First-principles data

* SnAl₂Ga₂O₈ in C2/m, No. 12, +2% uniaxial strain along [001]: PBE calculated VBM–CBM gap 2.39 eV
* rock-salt CaO, at 3 GPa: PBE+D3 (remark: doubtful; without LO-TO splitting) highest-frequency Γ mode without LO–TO splitting 279 cm^-1; vs measured: CaO (Fm-3m) at ambient pressure: highest zone-centre phonon 295 cm⁻¹ (infrared dielectric response)
* TaVSi4 in P2: r2SCAN calculated VBM–CBM gap 0.00 eV
* VGa3O6 in R3: PBE+U cell volume per atom 10.3 Å^3/atom